crystal	case	expt.	method	theoretical energy band gap [eV]
alpha-AgAlO2	(10-10) facet, 5.0 Å thick layer	bulk AgAlO2 (3-layer polytype, R-3m): band gap 3.2 eV (powder, diffuse reflectance)	DFT-HSE06	0.00